Calculated properties

HgNa2O2 in I4/mmm, tetragonal / GGA-PBEsol / cell length a: 3.407 angstrom / c: 13.30 angstrom / crystallographic density D_x: 5.992 g/cc / mean NN distance: 2.119 angstrom [experimental value: a = 3.413, c = 13.3 Å (diffraction)]
rock-salt ScS in Fm-3m, +1% biaxial strain in the (111) plane / r²SCAN / resistivity–mean free path product in the basal plane: 8.860 10⁻¹⁶ Ω m² / c-axis resistivity–mean free path product: 8.845 10⁻¹⁶ Ω m² / elastic strain energy: 1.862 meV atom⁻¹ / mean in-plane stress (negative in compression): 1.597 GPa
famatinite Cu3SbS4 in I-42m, at 8 GPa / GGA-PBEsol (remark: doubtful) / resistivity ρ at 300 K: 108 uOhm cm
NiSe2 in Pa-3, cubic / PET-OMAD-S (machine-learned potential) / polycrystalline shear modulus in the Voigt-Reuss-Hill approximation: 47.27 GPa / Young's modulus E in the Hill approximation: 123.1 GPa / elastic modulus C11: 176.1 GPa / elastic modulus C12: 67.90 GPa / elastic modulus C44: 43.20 GPa / Hill-averaged Poisson ratio: 0.303
half-Heusler NiSnTi in F-43m, cubic / GGA-PBEsol / bulk modulus B: 138 GPa [experimental value: bulk modulus 124.9 GPa]
Cu2MoTi in P-6m2, hexagonal / GGA-PBE / mean atomic volume: 14 Å³/atom
BaSi in Cmcm, orthorhombic / optB88-vdW / density of states N(E) averaged over approximately E_F ± 0.2 eV: 0.339 states/eV per atom
CdZn2S2Te in P3m1 / HSE / computed band-gap energy: 1.2 eV
rock-salt LaSe in Fm-3m, cubic, biaxial ε_∥ = +1%, (001) plane / GGA-PBEsol / resistivity–mean free path product in the basal plane: 12.16 10⁻¹⁶ Ω m² / c-axis resistivity–mean free path product: 11.51 10⁻¹⁶ Ω m² / elastic strain energy: 3.444 meV atom⁻¹ / mean in-plane stress (negative in compression): 1.955 GPa
CoCuMoRh in I-4m2, tetragonal / PET-OMat-S (machine-learned potential) / bulk modulus B: 221 GPa
cubic CTa / LDA / mean atomic volume: 11 Å³/atom [experimental value: volume 11.04 Å³/atom (diffraction)]
CuAu-ordered InGaP2 in P-4m2 / GGA-PBE / E_f: -0.3 eV/atom